First-principles data

With r²SCAN, we obtain for Ta2Co4RhIr [P4/mmm, tetragonal] an atomic volume of 13.0 Å^3/atom.
Experimentally, Sr2Co2O5 (Ima2) has a volume of 13.36 Å³/atom (diffraction). With r2SCAN+U, we obtain for Sr2Co2O5 [Cc, monoclinic] an atomic volume of 13.3 Å^3/atom.
With r²SCAN, we obtain for Cs3Sb [Pm-3m] an atomic volume of 50.5 Å^3/atom.
Calculations on LiTaOsSn [F-43m, cubic] with r²SCAN yield an atomic volume of 15.8 Å^3/atom.
With GGA-PBE, we obtain for Mn12Zn3InC4 [Im-3m, cubic] an atomic volume of 11.7 Å^3/atom.
Calculations on YCoC [P42/mmc, tetragonal] with GGA-PBEsol yield an atomic volume of 14.6 Å^3/atom.
Calculations on RbTiF4 [P4/mmm, tetragonal] with r2SCAN+rVV10 yield an atomic volume of 16.7 Å^3/atom.
With r²SCAN, we obtain for Co3Ni [P63/mmc] an atomic volume of 10.6 Å^3/atom.
Calculations on BaSi3P2S4 [P21] with r2SCAN+rVV10 yield an atomic volume of 22.2 Å^3/atom.
Calculations on Mn2O(PO4) [I41/amd, tetragonal] with GGA-PBE yield an atomic volume of 11.7 Å^3/atom.
Calculations on RbK2As7 [P-1, triclinic] with r2SCAN+rVV10 yield an atomic volume of 32.2 Å^3/atom.
With r²SCAN, we obtain for CsAg2BaTe4 [I4mm, tetragonal] an atomic volume of 34.0 Å^3/atom.
With r2SCAN+rVV10, we obtain for NaSbSe2 [P4122] an atomic volume of 26.3 Å^3/atom.
With r²SCAN, we obtain for RbNaSiF6 [F-43m, cubic] an atomic volume of 14.6 Å^3/atom.
Calculations on RhGe3BAs4 [P1] with r²SCAN yield an atomic volume of 18.4 Å^3/atom.
With r2SCAN+D4, we obtain for 1T-HfS2 [P-3m1, trigonal] an atomic volume of 22.8 Å^3/atom.
With GGA-PBEsol, we obtain for ordered Mg0.5Cd0.5Ni2 [F-43m, cubic] an atomic volume of 12.8 Å^3/atom.
Measurements on Pr2NiO4 (P42/ncm) find a volume of 13.10 Å³/atom (diffraction). With r2SCAN+U, we obtain for Pr2NiO4 [P42/ncm] an atomic volume of 13.4 Å^3/atom.
Experimentally, LiLa2RuO6 (P21/c) has a volume of 12.20 Å³/atom (diffraction). With HSE, we obtain for LiLa2RuO6 [P21/c, monoclinic] an atomic volume of 12.3 Å^3/atom.
When Ba2Nb5O9 (P4/mmm) is measured, the volume is 13.29 Å³/atom (diffraction). With GGA-PBE, we obtain for Ba2Nb5O9 [P4/mmm] an atomic volume of 13.6 Å^3/atom.
Calculations on ordered Cs0.5K0.5I0.5Br0.5 [P3m1, trigonal] with GGA-PBE yield an atomic volume of 61.9 Å^3/atom.
With r²SCAN, we obtain for Ba3Al2O6 [P-1, triclinic] an atomic volume of 18.0 Å^3/atom.
Calculations on LaZr2F11 [Ibam, orthorhombic] with PBE0 yield an atomic volume of 15.8 Å^3/atom.
With r²SCAN, we obtain for LiAuGeO4 [Imma, orthorhombic] an atomic volume of 11.7 Å^3/atom.